First-principles data

## AgGaCl$_{3}$Br [P1, #1]
DFT-HSE06 results
calculated minimum vertical band gap: 4.740 eV

## ordered Mg$_{0.5}$Zn$_{0.5}$TlF$_{3}$ [Fm$\bar{3}$m, #225]
DFT-HSE06 results
calculated minimum vertical band gap: 5.160 eV

## stishovite (silicon(IV) oxide), -3% [100] uniaxial strain, lateral dimensions fixed
mBEEF results
calculated minimum vertical band gap: 7.069 eV
experiment: unstrained SiO2 (P42/mnm): optical gap = 8.75 eV (single crystal, 290 K, optical absorption threshold)

## MgAg$_{2}$GeS$_{4}$ [P$\bar{4}$2m, #111], lattice parameters set to MgAg$_{2}$SnS$_{4}$ values
DFT-HSE06 results
calculated minimum vertical band gap: 1.824 eV

## BaCuBiSe$_{3}$ [P2$_{1}$/m, #11]
DFT-r2SCAN results
calculated minimum vertical band gap: 0.864 eV

## Cd3Zn2Te5 [R3m], +3% uniaxial strain along [11-20], other dimensions held
DFT-HSE06 results
calculated minimum vertical band gap: 1.450 eV
strain energy per atom: 5.955 meV per atom
applied uniaxial stress (σ > 0 for tension): 1.896 GPa
experiment: Zn0.40Cd0.60Te (alloy, F-43m): band gap = 1.84 eV (film, 4.5 K, exciton photoluminescence plus binding energy)

## Rb$_{2}$ZnGeSe$_{4}$ [I$\bar{4}$2m, #121]
DFT-HSE06 results
calculated minimum vertical band gap: 3.113 eV

## Pb$_{2}$LaNbO$_{6}$ [I4/m, #87]
DFT-HSE06 results
calculated minimum vertical band gap: 2.969 eV